{"formula": "Cd4HgSSe4", "sg": "R3m", "xc": "DFT (r2SCAN)", "volume per atom [Å³/atom]": 28.3}
{"formula": "LaPd4Zn", "sg": "Cmmm", "xc": "DFT (r2SCAN)", "volume per atom [Å³/atom]": 18.1}
{"formula": "CaS2", "sg": "Immm", "xc": "hybrid DFT (HSE06)", "volume per atom [Å³/atom]": 23.5}
{"formula": "Na3CuCl4", "sg": "I-42m", "xc": "DFT (r2SCAN)", "volume per atom [Å³/atom]": 26.4}
{"formula": "zirconium tungstate (ZrW2O8)", "sg": "P-3m1", "xc": "rVV10", "remark": "doubtful: it relaxed to a cell whose proportions differ from the given one's by over 8%", "volume per atom [Å³/atom]": 16.1, "experimental value": "ZrW2O8 (P213): volume 17.44 Å³/atom (diffraction)"}
{"formula": "PdNiSi2", "sg": "Pmm2", "xc": "HSEsol", "volume per atom [Å³/atom]": 12.4}
{"formula": "MgCdNb2S7", "sg": "C2", "xc": "WC", "volume per atom [Å³/atom]": 24.3}
{"formula": "discandium carbide (Sc2C)", "sg": "R-3m", "xc": "hybrid DFT (HSE06)", "volume per atom [Å³/atom]": 17.6}